NaLiClBr (R3m), -1.5% uniaxial strain along [0001] | GW (G₀W₀@PBE) | computed VBM–CBM gap 7.09 eV
Ga$_3$N$_3$H$_2$, 2D slab | DFT-PBEsol | computed VBM–CBM gap 1.00 eV
rutile HfO2 (P42/mnm) | GW (G₀W₀@PBE) | computed VBM–CBM gap 5.54 eV [measured: HfO2 (monoclinic, P21/c): band gap = 5.7 eV]
magnesium antimonide (Pn-3m, No. 224) | PW91 | computed VBM–CBM gap 0.20 eV [measured: Mg3Sb2 (hexagonal, P-3m1): band gap = 0.82 eV]
HfSi$_3$O$_8$ (R3m, No. 160) | DFT-PBEsol (remark: doubtful) | computed VBM–CBM gap 4.56 eV
HfTeO4 (Cmmm) | HSE06@PBE | computed VBM–CBM gap 2.28 eV
InGa$_5$P$_5$As (P3m1, No. 156), +2% uniaxial strain along [0001], other dimensions held | DFT-PBE | computed VBM–CBM gap 0.52 eV
alpha-tungsten disilicide | DFT (LDA) | computed VBM–CBM gap 0.00 eV [measured: WSi2 (hexagonal, P6222): band gap = 0.4 eV (film, resistivity vs temperature)]
rocksalt indium phosphide (Fm-3m, No. 225), on the lattice of InAs | DFT-r2SCAN | computed VBM–CBM gap 0.00 eV [measured: unstrained InP (zincblende, F-43m): band gap = 1.34 eV (300 K, direct)]
potassium yttrium hafnium oxide KYHf$_2$O$_6$ (Fm-3m, No. 225) | DFT-r2SCAN | computed VBM–CBM gap 3.07 eV
SiO2 (C2) | rSCAN | computed VBM–CBM gap 6.51 eV [measured: SiO2 (α-quartz, P3121): band gap = 8.9 eV]
copper aluminum ditelluride (R-3m, No. 166) | DFT (LDA) | computed VBM–CBM gap 0.00 eV [measured: CuAlTe2 (I-42d): band gap = 2.06 eV]
CdZn4Te5 (I-4m2) | DFT-PBE | computed VBM–CBM gap 1.26 eV
BiSbSeTe$_2$, 2D slab, -3% uniaxial strain along a shortest lattice vector | HSE06@PBE | computed VBM–CBM gap 1.12 eV
GaIn3N4 (P3m1), +5.4% shear strain between [11-20] and [0001] | PBE+SOC | computed VBM–CBM gap 0.00 eV
ordered PbZr$_{0.5}$Ti$_{0.5}$O$_3$ (Pmm2, No. 25), -2.4% biaxial strain in the (010) plane | DFT-HSE06 | computed VBM–CBM gap 3.62 eV